optB86b-vdW predicts that wurtzite InP (space group P63mc) (+0.75% shear strain between [0001] and [1-100]) has a computed Eg^dir of 0.585 eV. Experiment gives InP (P63mc) a band gap of 1.42 eV (nanostructure, 300 K, photoluminescence).

SG4 predicts that NiCo2Ge2 (space group P4/mbm) has an average volume per atom of 11.9 Å3/atom.

RPA@PBEsol predicts that CrRuFe2 (space group P4/mmm) (remark: doubtful: it includes the strain energy of another functional's geometry) has an E_f of 0.11 eV per atom.

TM gives Ga2AlB2P5 (space group R3m) (remark: doubtful: it includes the strain energy of another functional's geometry) an E_f of -0.17 eV per atom.

MS-B86bl predicts that TiV2C2 (space group Immm) has an electronic DOS in a window of about ±0.2 eV centered on the Fermi energy of 0.387 states/eV per atom.

PBEsol predicts that CuMg5 (space group P4/mmm) (remark: doubtful) has an electronic DOS in a window of about ±0.2 eV centered on the Fermi energy of 0.382 states/eV per atom.

PBEsol predicts that Sr2Rh4NiP3 (space group P-4m2) ((100)-plane biaxial strain: +2%, cell clamped out of plane) has a total magnetic moment per atom of 0.05 μB per atom.

MS-PBEl predicts that SrAg3Al2 (space group P6/mmm) has a computed energy gap of 0.00 eV.

r²SCAN gives VNi5 (space group Cmmm) (uniaxial strain ε = +1.5% along [001]) a lattice parameter along the a axis of 3.485 Å, a unit-cell edge length b of 10.35 Å, a c of 3.586 Å, a D_calc of 8.845 g/cm³, an average nearest-neighbor distance ⟨dNN⟩ of 2.437 Å and a minimum distance from Ni to its nearest neighbors of 2.426 Å.

EAM (force field) predicts that Cu7Pd2 (space group P-31m) (remark: without LO-TO splitting) has an ω_max(Γ) of 225 cm-1.

MACE-MPA-0 (machine-learned potential) gives Ca2HfSnPN3 (space group Pm) a polycrystalline shear modulus in the Voigt-Reuss-Hill approximation of 52.00 GPa, an E_VRH of 131.4 GPa, a νH of 0.263, a longitudinal acoustic velocity (polycrystalline average) of 5.194 km/s, a transverse wave speed cT in a polycrystalline solid of 2.945 km/s and a θD from elastic constants of 390.2 K.

PBEsol gives Mg6Rh2Pt (space group P-3m1) (+2% biaxial strain in the (0001) plane) an average volume per atom of 17.0 Å3/atom.